Calculated properties

## GeO3Sn in R-3
vdW-DF-cx results
calculated band gap: 2.21 eV

## AcOBr in P4/nmm
DD-r²SCANH with spin-orbit coupling results
calculated band gap: 6.14 eV

## strontium aluminate in Pnma
DFT-r2SCAN results
calculated band gap: 5.18 eV
expt.: SrAl2O4 (P21): band gap 6.5 eV

## Al6SrY in P4/nmm
DFT-r2SCAN results
calculated band gap: 0.00 eV

## K2PdH6 in Fm-3m
r²SCAN+rVV10 results
calculated band gap: 3.63 eV

## Al2CdTe4 in I-42m
DFT-r2SCAN results
calculated band gap: 1.83 eV

## BaFeO3 in R3m
r²SCAN+U results
calculated band gap: 0.92 eV

## NaRh2SbZn in I4/mmm
DFT-HSE06 results
calculated band gap: 0.00 eV

## CaCuN in P42/mmc
DFT-r2SCAN results
calculated band gap: 0.48 eV

## As3Ga4S2Tl in P-4m2
r²SCAN+rVV10 results
calculated band gap: 0.82 eV

## A15 AlMo3
DFT-PBE results
calculated band gap: 0.00 eV
expt.: band gap 0 eV (a metal, no gap)

## potassium hexafluoronickelate(IV) in Fm-3m
r²SCAN+U results
calculated band gap: 2.93 eV

## F2GeO in P21/c
DFT-HSE06 results
calculated band gap: 5.40 eV

## aluminum antimonate in I41md
DFT-HSE06 results
calculated band gap: 3.46 eV

## NiPdRaSi2 in Pbcm
DFT-HSE06 results
calculated band gap: 0.00 eV

## BaCuLaO4 in I4mm
DFT-PBEsol results
calculated band gap: 0.00 eV

## lanthanum sulfide chloride in R-3m
r²SCAN+rVV10 results
calculated band gap: 3.24 eV

## Zr3RhIr2Sn3 in P-6
DFT-r2SCAN results
calculated band gap: 0.00 eV

## Li3O5Tc in Pc
DFT-HSE06 results
calculated band gap: 2.95 eV

## K2La2O10Ti3 in I4/mmm
DFT-HSE06 results
calculated band gap: 3.58 eV
expt.: band gap 3.5 eV

## zinc sulfide in P4/nmm
DFT-HSE06 results
calculated band gap: 2.94 eV
expt.: ZnS (zincblende, F-43m): band gap 3.8 eV (direct)

## thallium oxychloride in Aem2
DFT-HSE06 results
calculated band gap: 1.94 eV

## potassium metathiosilicate in C2/m
DFT-HSE06 results
calculated band gap: 3.78 eV

## Cu2Si2Th in I4/mmm
DFT-r2SCAN results
calculated band gap: 0.00 eV